Simulation summary

Calculations on rock-salt BaO (Fm-3m) with LDA yield a cell volume per atom of 20.3 Å³/atom.

Calculations on H4NBr phase III with r²SCAN+D3(BJ) yield a cell volume per atom of 10.8 Å³/atom. In experiments on H4NBr (P4/nmm), the volume is 11.70 Å³/atom (diffraction).

Calculations on TaV2Ge6 (C222) with r²SCAN+SOC yield a cell volume per atom of 15.0 Å³/atom.

With mBEEF, we obtain for K2Na2OSe (P4mm) (-1.6% biaxial strain in the (100) plane) a cell volume per atom of 22.0 Å³/atom.

With rVV10, we obtain for ZrTaSnS6 (P3m1) (under 1 GPa) a cell volume per atom of 21.6 Å³/atom.

With r2SCAN, we obtain for B2 ScZn (Pm-3m) a cell volume per atom of 18.5 Å³/atom. In experiments on ScZn (Pm-3m), the volume is 18.80 Å³/atom (diffraction).

Calculations on Zr3Sc3Ru2Rh4 (I4/mmm) with MACE-MPA-0 (machine-learned potential) yield a cell volume per atom of 17.3 Å³/atom.

Calculations on NaS2F2 (C2/m) with WC yield a cell volume per atom of 16.0 Å³/atom.

With r2SCAN, we obtain for Co3Ni (P-6m2) a cell volume per atom of 10.6 Å³/atom.

Calculations on ScZr2N3 (P-3m1) with PET-OMat-S (machine-learned potential) yield a cell volume per atom of 11.9 Å³/atom.

Calculations on CoNiGe2Si2 (R-3m) with PET-OMat-S (machine-learned potential) yield a cell volume per atom of 14.1 Å³/atom.

Calculations on CdHgS2 (P-4m2) (superlattice with a 4 + 4 repeat) with PBEsol yield a cell volume per atom of 25.0 Å³/atom.

With PBEsol+D3(BJ), we obtain for tetragonal SrC2 (I4/mmm) (-3% biaxial strain in the (001) plane) a cell volume per atom of 17.2 Å³/atom. Experimentally, unstrained SrC2 (I4/mmm) has a volume of 19.09 Å³/atom (diffraction).

Calculations on GaS (R3m) with rev-vdW-DF2 yield a cell volume per atom of 21.8 Å³/atom. In experiments on GaS (P63/mmc), the volume is 21.57 Å³/atom (diffraction).

With PBEsol+D3(BJ), we obtain for CdZn3Se4 (Pm) a cell volume per atom of 23.5 Å³/atom.

With PBEsol, we obtain for Hf2GaBi3 (P-4m2) (-1.5% (001) biaxial strain) a cell volume per atom of 23.0 Å³/atom.